DFT results

According to HSE03, the (100) surface of Ga3AsSb2 in I-4m2 (4.2 Å film) has an E_vac − E_CBM of 3.8 eV.
According to HSE03, a (110) film of InP (about 8 Å thick) has an E_vac − E_CBM of 3.7 eV.
According to DFT (PBEsol), a (001) slab of RuSe₂ in Pa3̄, cubic (film 5.9 angstroms in thickness) has an E_vac − E_CBM of 4.4 eV.
According to HSE06@PBE, a sheet of orthorhombic GeS in Pnma (4 layers) has an E_vac − E_CBM of 3.3 eV. In experiments on GeS (Pnma), the electron affinity is 4.11 eV (photoemission ionisation energy minus band gap).
According to DFT (r2SCAN), a (100) slab of MgCdHg₃S₅ in Imm2, orthorhombic (film 8.3 angstroms in thickness) has an E_vac − E_CBM of 4.6 eV.
At the hybrid DFT (HSE06) level, a sheet of SnSSe in C2/m (1 layer) shows an E_vac − E_CBM of 5.1 eV.
At the HSE06@PBE level, a (112̄0) slab of MgSiN₂ in P3m1, trigonal (film 7.7 angstroms in thickness) shows an E_vac − E_CBM of 2.6 eV.
According to PBEsol+D3(BJ), a sheet of In4Se3S in Pm (2 layers) (remark: doubtful) has an E_vac − E_CBM of 4.6 eV.